Computed values

Formula & Symmetry & Case & Theory & Remark & Result & experiment \\
\hline
Ge(100)-(2×1), with one H on each dimer atom & - & band of the rock of CH3 bonded to N (mixed with the antisymmetric N-C stretch of CH3 bonded to N; the 3rd highest in wavenumber of 3 such; one mode per cell) at the reacting site after the step Ge-H* + SiMe3(NMe2) → Ge-NMe2* + SiHMe3, 1.3 nm² cell & rev-vdW-DF2 & the product may have lower forms & harmonic frequency 1036 cm-1 & - \\
Cl on O's site in amorphous InGaZnO4 & - & at an O site originally bonded to Ga at 1.82 Å, Zn at 2.01 Å, In at 2.11 Å, Fermi level at the conduction band minimum, against ½Cl2 and ½O2 & HSE & a learned potential made the glass; not checked against measurements; one site in one model; the ion has left its site, so it's more like an interstitial near a neutral vacancy & formation energy of the defect in the -1 charge state 2.90 eV & - \\
bond-switch-generated a-SiO₂ of normal density & - & reaction Si-O + HF → Si-F + H-O of one molecule with one Si-O bond, for cleavage of one 1.62 Å bond selected for a low transition-state energy, where the attacked Si has 4 O neighbors and the departing O has 2 Si neighbors, with an Si–O–Si angle of 122° & PBE0-D3(BJ) on r²SCAN+rVV10 geometries & the same calculation in r2SCAN+rVV10 missed its lab check on reaction energies; the glass is a bond-switching model; the attacked bond doesn't fully break & reaction energy ΔE referenced to the isolated molecule and the bare glass, negative if favorable -0.44 eV & - \\
cubic OsAl & Pm-3m & Al-rich by 0.2 at.% & PBEsol + dilute-defect thermodynamics & the same calculation in r2SCAN missed its lab check on diffusion in compounds; a lower path may exist & Ea = E_f + Em for diffusion mediated by Os antisite-vacancy pairs at 300 °C, effective value 7.07 eV; total effective activation energy for diffusion by vacancy pairs (divacancies) at 300 °C, formation plus migration 6.01 eV; Arrhenius activation energy of diffusion by Al interstitials at 300 °C, including defect formation and migration 5.68 eV & - \\
gaseous WCp2H⁺ & - & triplet, cation of: bis(cyclopentadienyl)hydridotungsten & ωB97M-V//ωB97X-D3(BJ) & the singlet is spin-contaminated, so the true gap is probably about twice this & singlet–triplet electronic energy gap (ES − ET) 0.28 eV & - \\
gas-phase reaction BH2(nPr) → BH + C3H8 & - & - & PBE0-D3(BJ) & - & transition-state imaginary wavenumber (magnitude) 913 cm-1; breaking B-H bond length in the transition state 1.282 Å; breaking B-C bond length in the transition state 2.050 Å; forming C-H bond length in the transition state 1.333 Å & - \\
In-Ga-Zn oxide (amorphous, 3:1:2 metal atomic ratio) & - & Ga atom (neighbours O at 1.87, 1.88, 1.91 and 2.08 Å; H at 1.77 Å; nearest metal In at 3.11 Å; 1.77 Å from the defect) at interstitial H (charge -1; as H on metal; nearest metals Ga at 1.8 Å, In at 1.8 Å, Zn at 2.9 Å, In at 3.0 Å and In at 3.3 Å) & r²SCAN ΔSCF & not checked against measurements; a learned potential made the glass; usually not the lowest form at this charge; without the cell's charged background, about 0.2 eV higher per unit of positive charge & Ga 2p core-level binding energy shift relative to the Ga average in the defect-free film 0.20 eV & - \\
tetragonal Pd₅ZnP & P4/mmm & - & r²SCAN + SOC & not checked against measurements & ballistic-limit conductance per cross-sectional area, current crossing the (001) plane 0.547 ×10¹⁵ S/m²; ballistic-limit conductance per cross-sectional area, current crossing the (100) plane 0.414 ×10¹⁵ S/m²; ballistic-limit conductance per cross-sectional area, current crossing the (110) plane 0.455 ×10¹⁵ S/m²; ballistic-limit conductance per cross-sectional area, current crossing the (101) plane 0.481 ×10¹⁵ S/m²; ballistic-limit conductance per cross-sectional area, current crossing the (111) plane 0.481 ×10¹⁵ S/m²; orientation-averaged ballistic conductance per unit area 0.489 ×10¹⁵ S/m² & - \\
pair of neutral Fe and Cs atoms in vacuum & - & lowest-lying state found, unrestricted orbitals & scalar-relativistic r²SCAN & - & 2M_S at R = 0.7 Å 1; 2M_S at R = 0.8 Å 1; 2M_S at R = 0.9 Å 1; 2M_S at R = 1 Å 1; 2M_S at R = 1.1 Å 1; 2M_S at R = 1.2 Å 1 & - \\
Ge-H bond oxidation by H₂O₂ in water (SiGe cluster model Ge(GeH₃)₂(SiH₃)-H) & - & extra explicit H2O: 3, etchant: 1 mol/L, mechanism: one-step oxidation & PBE0-D3(BJ)/SMD//B3LYP-D4 & this method missed its lab check; the change with temperature is unreliable; B3LYP-D4 and ωB97M-V disagree, so the saddle may be misplaced; ωB97M-V's barriers for Ge and SiGe are far above those from measured etch rates & log₁₀(k_TST/s⁻¹) per bond (80 °C, [etchant] = 1 M) -6.4 & - \\
SiO₂-covered Si(001) (model #2) & - & Si atom (bonded to 3 O at 1.61 to 1.62 Å and 1 Si at 2.43 Å; 1.3 Å from the defect's centre; 4.4 Å into the amorphous SiO2 from the interface) at an O vacancy (charge 0; 3.9 Å into the amorphous SiO2 from the interface) in a stack & HSE & one small model of the interface & Si IAO charge (ground state) 1.41 e & - \\
the gas-phase dissociative ionization e⁻ + CF3CH2OH → OCH2CF3⁺ (rearranged) + H + 2 e⁻ & - & parent molecule: 2,2,2-trifluoroethanol & CCSD(T)//ωB97X-D3(BJ) & - & thermodynamic threshold energy at 0 K 12.34 eV & - \\
coincidence interface of Ir(111) with Si-terminated 3C-SiC(111) & - & 4:3 lattice match, 30° rotation, strains of 1.9% and 1.9% in SiC & r²SCAN & not checked against measurements; an idealized interface & work of separation for cleavage within the Ir, with its interfacial layer left attached 4.22 J/m2 & - \\
fluorite-type CoSi₂ & - & point defect Mo_{Co} & r²SCAN & not checked against measurements & trace of the relaxation volume tensor 10.0 Å^3; biaxial strain coefficient of the defect formation energy ((001) plane, tensile positive), lowest value over all orientations -298 meV/%; largest (most positive or least negative) strain derivative of the formation energy among defect orientations, (001) biaxial tension 2 meV/%; minimum ∂E_form/∂ε over orientations, uniaxial tension along [100] with lateral relaxation -93 meV/%; rate of change of the formation energy with uniaxial-stress tensile strain along [100], highest value over orientations 94 meV/% & - \\
H₃PO₄-mediated Ti–O bond scission in the TiO₂ model cluster Ti(OH)₃-OTi(OH)₃ in water & - & 3 additional explicit waters, etchant concentration 1 mol L⁻¹, via initial coordination of the entering ligand to the metal, not the lowest route located & ωB97M-V/C-PCM//B3LYP-D4 & this method missed its lab check; the metal has fewer neighbors than in many solids, so may react far more easily than its film; the metal may hold too few waters; ωB97M-V's barriers on metals are below measured ones; forms with a further bridge, which can be much lower, were left out & Δ‡G at 25 °C (greatest increase from the reactants or any preceding local minimum) 57.1 kJ/mol & - \\
gas-phase reaction PH2(SMe) → PH + MeSH & - & - & transition-state theory on r²SCAN-D4//PBE0-D3(BJ) & not checked against measurements; the saddle lies below the separated products; the products need a change of spin & log10 of the first-order rate coefficient at the high-pressure limit, in s⁻¹, at 200 °C -9.9; log10 of the first-order rate coefficient at the high-pressure limit, in s⁻¹, at 300 °C -5.8; log10 of the first-order rate coefficient at the high-pressure limit, in s⁻¹, at 400 °C -2.9 & - \\
elementary step Ta(NH₃)F₂* → Ta(NH₂)F₂* + H* on the N-terminated (10-11) surface of ε-phase TaN & - & - & harmonic transition-state theory on rev-vdW-DF2 & this method missed its lab check on barriers & log₁₀ of the forward rate constant kf (s⁻¹) at 200 °C 6.8; log₁₀ of the forward rate constant kf (s⁻¹) at 300 °C 7.8; log₁₀ of the forward rate constant kf (s⁻¹) at 400 °C 8.5; log10 of the backward rate constant in site⁻¹ s⁻¹ at 300 °C and unit coverages -5.0 & - \\
bare Ru(0001) & - & surface Ru atom (bonded to H and 9 Ru, and to B of the adsorbate; level with the adsorbate-free surface's top heavy atom; one of 3 alike) beside intact adsorbed BH3, coverage 0.99 per nm² & RPBE ΔSCF on r²SCAN+rVV10 geometries & its lab check passed, but had no case like this & EB(Ru 3d5/2) (EF = 0, calibrated to one experimental line) 279.79 eV; ruthenium 3d5/2 core-electron binding energy shift (ΔCEBE) from the same level in the substrate -0.20 eV & - \\
reaction AlH(dmap)* → AlH* + dmap* on Cu(111) & - & dmap: 1-dimethylamino-2-propoxide & r²SCAN+rVV10//rev-vdW-DF2 & this method puts whole depositions too far uphill & reaction energy at infinite separation of the adsorbed species 1.23 eV & - \\
gas-phase electron-impact dissociative ionization GeF₂(OH)₂ + e⁻ → OH⁺ + GeF₂(OH) + 2e⁻ & - & - & ωB97M-V//ωB97X-D3(BJ) & not checked against measurements & thermodynamic threshold energy at 0 K 17.35 eV & - \\
gas-phase reaction Hf(NiPr2)4 → HfH(NiPr2)3 + iPrN=CMe2 & - & - & ωB97M-V & - & transition-state imaginary wavenumber (magnitude) 102 cm-1; breaking C-H bond length in the transition state 2.067 Å; breaking Hf-N bond length in the transition state 2.499 Å; forming Hf-H bond length in the transition state 1.894 Å & - \\
W on S's site in free-standing monolayer WS2 (2H) under 2% biaxial compression & - & - & dielectric-dependent range-separated hybrid r²SCAN & the same atoms are lower as another defect; such values missed their lab check & (0/+) thermodynamic transition level above the valence band edge 1.25 eV; (0/+) thermodynamic transition level below the conduction band edge 1.87 eV; ε(+1/0) − E_vac -5.11 eV; (-/0) thermodynamic transition level above the valence band edge 2.32 eV; (-/0) thermodynamic transition level below the conduction band edge 0.80 eV; ε(0/-1) − E_vac -4.04 eV & - \\
Pd & - & - & rev-vdW-DF2 & - & volume per atom 15.0 Å³ per atom & volume = 14.75 Å³/atom (diffraction) \\
Si0.5Ge0.5(100)-(2×1), with one H on each dimer atom & - & C atom (in C4H10Al; bonded to 3 H and C; one of 2 alike) of reacted AlEt3 (split into C4H10Al (on Ge) and C2H5 (on Si)), coverage 0.82 per nm² & PBEsol ΔSCF on r²SCAN+rVV10 geometries & its lab check passed, but had no case like this; one random arrangement of the alloy; other products may be lower & C 1s binding energy (referenced to the vacuum level of the adsorbate-free surface, calibrated to one measured line) 289.47 eV & - \\
reaction HI* → H* + I* on Al-terminated θ-CuAl2(001) precovered with 10.9 F per nm² & - & in-plane cell area 1.46 nm² & harmonic transition-state theory on optB88-vdW//rev-vdW-DF2 & the same calculation in rev-vdW-DF2 missed its lab check on clean surfaces' barriers; the layer has a lower arrangement that the search missed; the surface itself rearranges; counts from the reactant's rearranged layer; the top may be too high, as its layer is in a higher form than the reactant's; the search may have missed a lower arrangement of the layer; may include a further rebuilding of the surface; any barrier to entering the layer is left out; only an estimate, as no saddle converged & log10 of the reactive sticking probability at 300 °C, assuming no blocking by the layer -2.2 & - \\
polar Pca2₁ phase of HfO₂ with 6.25 cat.% Gd and compensating vacancies on 1.56% of O sites & - & (001)-oriented film, ε = 0% (biaxial), one Hf₃₀Gd₂O₆₃ special quasirandom structure, monodomain, x1 along the long cell axis, x3 along P referenced to fluorite & GGA-PBEsol & not checked against measurements & effective piezoelectric coefficient d33,f of a clamped film along the film normal -3.58 pm/V & - \\
PtSi & Pnma & free-standing 0.44 nm diameter [001] nanowire, 6 atoms per repeat, as Pt3Si3 & PBEsol + non-self-consistent spin-orbit coupling on rescaled r²SCAN geometries & partly reconstructed from the ideal cut & Fermi-level density of states D(EF) after broadening (EF lying in the energy gap) 0.0274 states/(eV atom) & - \\
clean Pt(111) surface & - & reaction Hf(MeCp)2Me2 → Hf(MeCp)Me2* + MeCp* (Hf(MeCp)2Me2 = dimethylbis(methylcyclopentadienyl)hafnium), surface cell area 1.07 nm², p = 10 Pa & transition-state theory on rev-vdW-DF2//r²SCAN+rVV10 & this method missed its lab check on sticking probabilities; a higher saddle may lie on the way; a lower, reacted state exists; crowded by its periodic images; its electronic state is in doubt; the saddle may be that of another motion & Arrhenius parameter Ea for the rate constant from the adsorbed state at 250 °C 0.07 eV; log10 of the surface reaction rate constant relative to the adsorbed state, k in s⁻¹, T = 250 °C 11.8; base-10 logarithm of the reverse rate coefficient in s⁻¹ at 250 °C -3.5; log10 of the reactive sticking probability at 250 °C 0.0 & - \\
excess hydrogen atom in a-MoN & - & in one cell, at the most stable site, with nearby atoms N 1.03, Mo 2.48, N 2.61 Å away, without zero-point energy & PBEsol on rescaled r²SCAN geometries & not checked against measurements; a learned potential made the glass & ΔE_sol per atom from H₂(g) at the lowest-energy site -0.45 eV & - \\
clean monoclinic HfO₂(001) & - & ordered monolayer of the amine C6H7N (R-NH2 → RNH2*, R = phenyl) & r²SCAN+rVV10 on rev-vdW-DF2 geometries & this kind of calculation missed its lab check; at one density or more, includes a rearrangement of the surface & packing density with the lower energy per molecule (2.53 vs. 3.79) 2.53 molecules/nm² & - \\
a-In-Zn-O (cation ratio In:Zn = 1:3) & - & O atom (bonded to 2 In and 2 Zn; 2.91 Å from the defect) at an O vacancy holding two H (charge 0; as two H on metals; the missing O was bonded to 2 In and 2 Zn; nearest metals Zn at 1.9 Å, Zn at 2.3 Å, In at 2.4 Å, In at 2.6 Å and Zn at 2.7 Å) & HSE06 on r²SCAN geometries & such values missed their lab check; a learned potential made the glass; includes a lasting rearrangement of the glass & nuclear quadrupole coupling constant C_Q of ¹⁷O 1.77 MHz & - \\
the aqueous equilibrium [Cu(OH)3(H2O)] ⇌ [Cu(OH)4]⁻ + H⁺ & - & - & LC-ωPBE-D3(BJ)/SMD//B3LYP-D4 with no outer waters and a literature proton hydration energy & the same calculation in ωB97M-V/SMD missed its lab check; the method's mean absolute error on like measurements is 4.1 log units & pKa value at 25 °C 4.3 & - \\